formula  space group  system  experiment  functional  remark  work function φ [eV]
Lu (lutecium)  P6_3/mmc  (0001) facet, 8.0 Å slab  Lu (P63/mmc): work function = 3.14 eV (thermionic)  r2SCAN+SOC  -  3.4
In2AlP2Sb(100) surface  I4mm  3.7 Å slab  -  DFT (PBE)  -  3.7
NbSn2S4Se2  Cm  sheet, 1 layer  -  DFT-LDA  doubtful  5.8
NbSe2 (niobium(IV) selenide)  P6_3/mmc  atomically thin sheet, 3 ML  NbSe2 (P63/mmc): work function = 5.9 eV  DFT-LDA  -  5.8
YInN2  P4/nmm  (100) surface, 8.6 Å film  -  DFT (PBEsol)  -  3.6
NiCu5(010) surface  C2/m  15.1 Å slab  -  DFT (PBE)  -  4.5
C54 TiGe2  Fddd  (100) surface, 3.8 Å film  -  DFT (PBEsol)  -  4.1
GeAsSe  -  substitutional Ga on the Ge site (Ga_{Ge}) (site 2 of 2) in a sheet, site fraction 1/8  -  DFT (PBE)  -  5.5
hcp cadmium metal(10-10) surface  -  12.7 Å slab  Cd (hexagonal close packed, P63/mmc): work function = 4.22 eV  RPBE+D3  -  3.8
PtGe2 (platinum digermanide)  Pnnm  (010) facet, 6.3 Å slab  -  rSCAN  -  4.8
Bi2Te3-type diindium tritelluride  R-3m  atomically thin sheet, 1 layer thick  -  PBE+D3(BJ)  -  5.3
Hf2Ti3N5(001) surface  Immm  7.6 Å slab  -  DFT (PBEsol)  -  3.7